Calculated properties

Task: estimate the PBE+D3(BJ) result for NbWSe4 (P-6m2).
Answer: density of states within about 0.2 eV of the Fermi level 0.463 states/eV per atom

Q: What does PBE give for cubic lanthanum aluminate (+0.8% isotropic strain within the (001) plane)?
A: The energy relative to the unstrained cell is 1.335 meV/atom and the mean in-plane stress, positive in tension is 2.772 GPa.

Task: estimate the PBEsol result for magnesium sulfide (P6_3mc) (-1.5% isotropic strain within the (11-20) plane).
Answer: volume 22.3 Å³ per atom
In the lab, unstrained MgS (Fm-3m) shows a volume of 17.61 Å³/atom (diffraction).

Q: What does revPBE give for hafnium monosilicide (Cmmm) (cell parameters taken from TiSi)?
A: The density of states within about 0.2 eV of the Fermi level is 0.317 states/eV per atom and the mean Fermi velocity is 6.973 10⁵ m/s.

Task: estimate the PBEsol result for VMo2N3 (P-6m2) (+1.6% isotropic strain within the (11-20) plane).
Answer: lattice constant a 2.825 Å, lattice constant c 16.82 Å, density 8.251 g/cm³, mean distance to the nearest neighbour 2.125 Å, shortest distance from Mo to its first shell of neighbours 2.159 Å and longest distance from Mo to its first shell of neighbours 2.187 Å

Q: What does r²SCAN give for In3Sb2As (P3m1)?
A: The bulk modulus is 47 GPa.

Task: estimate the GFN1-xTB (tight binding) result for Ga3AlO6 (Cm).
Answer: volume 11.1 Å³ per atom

Q: What does PBE give for tetragonal ZrOS (P4/nmm) (-2% uniaxial strain along [110])?
A: The volume is 13.8 Å³ per atom.
In experiments on unstrained ZrOS (P213), the volume is 15.40 Å³/atom (diffraction).

Task: estimate the HSE06 result for Zn3In2S6 (P3m1).
Answer: theoretical smallest direct gap 0.706 eV
When Zn3In2S6 (P3m1) is measured, the band gap is 2.8 eV (optical absorption).

Task: estimate the GW (G0W0 from PBE) result for rubidium hydroxide (P2_1/m).
Answer: theoretical band gap 5.81 eV

Task: estimate the PBEsol result for MnRuAs (P-62m).
Answer: lattice constant a 6.442 Å, lattice constant c 3.575 Å, density 8.953 g/cm³, mean distance to the nearest neighbour 2.490 Å, shortest distance from Ru to its first shell of neighbours 2.429 Å and longest distance from Ru to its first shell of neighbours 2.439 Å
Experiment gives MnRuAs (P-62m) a = 6.516, c = 3.614 Å (diffraction).

Task: estimate the PBEsol result for MgCdZn2Te4 (Cm) (+0.75% isotropic strain within the (001) plane).
Answer: energy relative to the unstrained cell 0.576 meV/atom and mean in-plane stress, positive in tension 0.455 GPa